First-principles data

According to r²SCANh, MoTeO6 (P21/c) has a calculated least direct gap of 3.00 eV, a density of 5.54 g/cm³ and an energy above competing phases of 16 meV/atom.
At the HSE06 hybrid DFT level, Al2S3 (R-3c, No. 167) shows a calculated least direct gap of 3.69 eV. In experiments on Al2S3 (α, P61), the band gap is 4.1 eV (300 K).
According to HSE06 hybrid DFT, TiSe3 (P2_1/m, No. 11) has a calculated least direct gap of 0.71 eV.
According to HSE06 hybrid DFT, (CH4)(S8) (Imm2, No. 44) has a calculated least direct gap of 3.90 eV.
At the HSE06 hybrid DFT level, LiClF4 (I-4, No. 82) shows a calculated least direct gap of 5.76 eV.
At the HSE06 hybrid DFT level, SnZnLi2S4 (Pmn2_1, No. 31) shows a calculated least direct gap of 3.03 eV and a calculated band gap with spin-orbit coupling of 3.02 eV. As measured, SnZnLi2S4 (Pc) has a band gap of 2.87 eV (powder, diffuse reflectance).
According to HSE06 hybrid DFT, Mg2BaSb2 (P-3m1, No. 164) has a calculated least direct gap of 2.11 eV and a calculated band gap with spin-orbit coupling of 1.14 eV.
According to r2SCAN meta-GGA, Ca2PN3 (Cmc2_1, No. 36) has a calculated least direct gap of 2.95 eV.
According to r²SCANh, VPdCuO6 (P-42_1m, No. 113) has a calculated least direct gap of 0.69 eV, a density of 5.95 g/cm³ and an energy above competing phases of 140 meV/atom.
According to HSE06 hybrid DFT, AlBO3 (C2/c, No. 15) has a calculated least direct gap of 8.92 eV.
According to HSE06 hybrid DFT, In2Mg3O6 (C2/m, No. 12) has a calculated least direct gap of 4.24 eV.
According to r²SCAN+rVV10, BeLaBaO3F (C2/m, No. 12) has a calculated least direct gap of 4.00 eV.
At the HSE06 hybrid DFT level, SrCaBiTaO6 (P21) shows a calculated least direct gap of 3.92 eV and a calculated band gap with spin-orbit coupling of 3.31 eV.
According to HSE06 hybrid DFT, TiCs2O3 (Cmcm, No. 63) has a calculated least direct gap of 5.18 eV, a density of 4.24 g/cm³ and an energy above competing phases of 7 meV/atom.
According to HSE06 hybrid DFT, Hf3MnSe7 (Pnma, No. 62) has a calculated least direct gap of 1.33 eV.
According to HSE06 hybrid DFT, Ga2CdSe4 (R3, No. 146) has a calculated least direct gap of 2.44 eV and a calculated band gap with spin-orbit coupling of 2.34 eV. When Ga2CdSe4 (I-4) is measured, the smallest direct gap is 2.41 eV (direct, optical absorption) and the band gap is 2.43 eV.